DFT results

[HSE06] triclinic CuWO₄: theoretical E_g^dir = 3.67 eV, density = 7.56 g cm⁻³, E_compound − E_competing phases = -10 meV/atom [measured: density = 7.5 g/cm³ (298 K)]
[HSE06] monoclinic CuTcO₄ in C2/m: theoretical E_g^dir = 1.63 eV
[HSE06] tetragonal ordered Sn₀.₁₂₅Ge₀.₇₅Si₀.₁₂₅ in I4̄: theoretical E_g^dir = 0.82 eV, bandgap calculated with spin–orbit coupling (SOC) = 0.58 eV
[HSE06] monoclinic Ba₂SrBeO₄ in P2₁/m: theoretical E_g^dir = 3.92 eV
[HSE06] rhombohedral ScInO₃ in R3̄: theoretical E_g^dir = 5.13 eV, density = 5.68 g cm⁻³, E_compound − E_competing phases = 39 meV/atom
[HSE06] triclinic Na₃CdSbO₅ in P1̄: theoretical E_g^dir = 3.60 eV
[HSE06] orthorhombic RaHfSe₃ in Pnma: theoretical E_g^dir = 1.26 eV, bandgap calculated with spin–orbit coupling (SOC) = 1.16 eV
[HSE06] trigonal Na₂Ti₄O₉ in P3̄c1: theoretical E_g^dir = 4.80 eV
[HSE06] tetragonal SrFeO₄ in I4₁/amd: theoretical E_g^dir = 3.32 eV, density = 3.73 g cm⁻³, E_compound − E_competing phases = 248 meV/atom
[HSE06] orthorhombic Bi₂O₃ in P2₁2₁2: theoretical E_g^dir = 3.27 eV [measured: Bi2O3 (β, tetragonal, P-421c): band gap = 2.58 eV]
[HSE06+D3] orthorhombic TlGaO₂(OH)F·H₂O in Cmc2₁: theoretical E_g^dir = 2.42 eV, bandgap calculated with spin–orbit coupling (SOC) = 2.28 eV, density = 6.00 g cm⁻³, E_compound − E_competing phases = 129 meV/atom
[HSE06] tetragonal ordered Mg₀.₂₅Zn₀.₇₅Te in I4̄2m: theoretical E_g^dir = 2.46 eV, bandgap calculated with spin–orbit coupling (SOC) = 2.16 eV [measured: Mg0.25Zn0.75Te (alloy, F-43m): band gap = 2.4 eV (UV-vis-NIR transmittance)]